Simulation summary

[OFR2] AgReF₆ (R-3, rhombohedral) (remark: doubtful: it includes the strain energy of another functional's geometry): formation energy from the elements = -1.78 eV per atom
[r2SCAN meta-GGA] NbTi₅ (P6/mmm, hexagonal): mass density = 5.323 g/cm^3, mean nearest-neighbour distance = 2.713 Å, lattice constant a = 4.617 Å, lattice parameter c = 5.614 Å, mean distance between the niobium site and the 14 closest atoms = 2.976 Å
[MACE-MPA-0 (machine-learned potential)] Al₅Co₂Ta (I4/mmm, tetragonal): average volume per atom = 13.8 Å3/atom
[r2SCAN+rVV10] Ge₃Bi₂Te₆ (R3m, rhombohedral): average DOS within approximately ±0.4 eV of the Fermi level = 0.248 states/eV per atom
[PET-OMAD-S (machine-learned potential)] GaTeS (P2₁/c, monoclinic): formation energy from the elements = -0.40 eV per atom
[MACE-MPA-0 (machine-learned potential)] β-PbO2 (P42/mnm): average volume per atom = 14.9 Å3/atom; vs observed: volume = 13.88 Å³/atom (diffraction)
[PET-OMat-S (machine-learned potential)] PdTiGe (P-6m2, hexagonal): average volume per atom = 15.6 Å3/atom; vs observed: PdTiGe (P-62m): volume = 15.52 Å³/atom (293 K, diffraction)
[HSEsol] In₂RuZr₆ (P-62m, hexagonal): average volume per atom = 21.3 Å3/atom
[MS-PBEl] CdAg₂SiSTe₃ (Cm, monoclinic): average volume per atom = 29.1 Å3/atom
[PET-OMat-S (machine-learned potential)] MoV₄Si₃C₈ (P3m1, trigonal): formation energy from the elements = 0.12 eV per atom
[HSE06 hybrid DFT] A15 IrNb₃, (111) in-plane biaxial strain of -2.4%: average DOS within approximately ±0.2 eV of the Fermi level = 0.310 states/eV per atom
[GGA-PBEsol] cubic WSrO₃: lattice constant a = 3.972 Å, mass density = 8.462 g/cm^3, mean nearest-neighbour distance = 2.151 Å
[PET-OMat-S (machine-learned potential)] D024 TiPt3 (P63/mmc), +1.12% shear strain between [0001] and [11-20]: ΔE vs. the undeformed cell = 0.505 meV per atom, stress in shear = 0.952 GPa
[HSE06 hybrid DFT] AlMnNb (P6₃/mmc, hexagonal), FM spin arrangement: net magnetization = 0.96 μ_B/atom
[r2SCAN-L] SnTiMg₄O₈ (P-1, triclinic): calculated band gap = 2.74 eV
[r2SCAN meta-GGA] AgSn (Cmcm): average volume per atom = 22.1 Å3/atom